compound & symmetry & case & observed & theory & remark & ionization energy [eV] \\
\hline
rhombohedral sodium hexachlorozirconate & R-3, no. 148 & 2D slab, number of layers: 3 & - & r2SCAN+D3(BJ)-ATM & - & 8.42 \\
BiSb2GaTe6 & Cm & sheet, 2 layers & - & PBEsol+D3(BJ) & - & 4.83 \\
Hf3S2SeTe3 & - & neutral selenium on the tellurium site (Se_Te) in a sheet, 36 atoms per supercell & - & HSE12 & doubtful & 5.40 \\
rhombohedral iridium trifluoride (11-20) surface & R-3c, no. 167 & slab thickness = 4.9 Å & - & HSE & - & 7.70 \\
Rb2NaMnF6 & - & (100)-cut slab, thickness ≈ 12 Å & - & r²SCAN & - & 5.35 \\
monoclinic CsTlF2 (0 0 1) surface & C2/m, no. 12 & slab thickness = 10.8 Å & - & HSE & - & 6.13 \\
CoFCl & - & neutral chlorine vacancy (V_Cl) in a sheet, 36 atoms per supercell & - & r²SCAN & doubtful: the cell isn't fully relaxed & 5.73 \\
vacancy-ordered double perovskite rubidium hexabromopalladate (1 1 0) surface & Fm-3m, no. 225 & slab thickness = 7.3 Å & - & r²SCAN & - & 6.75 \\
rhombohedral TlTaF6 (11-20) surface & R-3m, no. 166 & slab thickness = 7.8 Å & - & MS1 & - & 8.93 \\
monoclinic La4N2SSe2 (0 1 0) surface & C2/m, no. 12 & slab thickness = 6.0 Å & - & HSE & - & 3.54 \\
trigonal MgYAlGe2 (11-20) surface & P3m1, no. 156 & slab thickness = 6.4 Å & - & HISS & - & 4.47 \\
monoclinic ordered AgTe0.5S1.5 (0 1 0) surface & Cc, no. 9 & slab thickness = 17.0 Å & - & PBEsol+D3 & - & 5.07 \\
3R-WS2 & R3m & sheet, 3 layers & WS2 (R3m): ionisation energy = 5.74 eV (film, 1 layer) & HSE06+D3(BJ) & doubtful & 5.61 \\
At2Br & - & sheet & - & GGA-PBEsol & - & 5.73 \\
rhombohedral Bi2Se2Te & R3m, no. 160 & 2D slab, number of layers: 2 & - & r2SCAN+rVV10 & doubtful & 5.14 \\
orthorhombic ScCuSnS3 (1 1 0) surface & Cmc21, no. 36 & slab thickness = 3.6 Å & - & r²SCAN & - & 5.13 \\
orthorhombic Cs3VO2S2 (1 0 0) surface & Imm2, no. 44 & slab thickness = 13.0 Å & - & GGA-PBEsol & - & 4.19 \\
tetragonal NaAlSe2 (1 1 0) surface & I-42d, no. 122 & slab thickness = 7.0 Å & - & revTPSS & - & 5.47 \\
orthorhombic In2HfO5 (0 0 1) surface & Cmcm, no. 63 & slab thickness = 16.1 Å & - & MVS & - & 6.03 \\
rhombohedral lutetium oxide (0001) surface & R-3c, no. 167 & slab thickness = 7.4 Å & - & GGA-PBEsol & - & 3.84 \\
rhombohedral calcium titanate (10-11) surface & R-3, no. 148 & slab thickness = 8.7 Å & - & r2SCAN+rVV10 & - & 5.11 \\
trigonal ordered InP0.5As0.25Sb0.25 (11-20) surface & P3m1, no. 156 & slab thickness = 8.6 Å & - & r²SCAN & - & 5.23 \\
tetragonal Li2AgAsS4 (1 0 0) surface & I-42m, no. 121 & slab thickness = 5.5 Å & - & sX-LDA & - & 6.54 \\
monoclinic ordered Cd0.8Hg0.2Se0.2Te0.8 (0 1 0) surface & Cm, no. 8 & slab thickness = 4.5 Å & - & GGA-PBEsol & - & 5.35 \\
ordered Hf0.75Zr0.25S0.5Se1.5 & - & 2D slab & - & LDA & - & 5.94 \\
trigonal RbHgTlCl6 (11-20) surface & P312, no. 149 & slab thickness = 10.2 Å & - & HISS & - & 8.75 \\
triclinic C3NH5Br & P-1, no. 2 & 2D slab, layer number N = 1 & - & rVV10 & - & 6.84 \\
monoclinic Ni2Ge3O8 (1 1 0) surface & C2/m, no. 12 & slab thickness = 14.6 Å & - & HSE03 & - & 7.57 \\
α-vanadium pentoxide (1 0 0) surface & - & slab thickness = 7.1 Å & - & r²SCAN & - & 8.00 \\
monoclinic ordered Mg0.5Zn0.5Se0.75Te0.25 (0 1 0) surface & Cm, no. 8 & slab thickness = 8.3 Å & - & HSE & - & 6.43 \\
monoclinic HfH2Se2 (1 1 0) surface & C2/m, no. 12 & slab thickness = 13.2 Å & - & GGA-PBEsol & - & 6.20 \\
trigonal ordered In0.25Al0.75P0.25As0.75 (11-20) surface & P3m1, no. 156 & slab thickness = 6.1 Å & - & LDA & - & 5.52 \\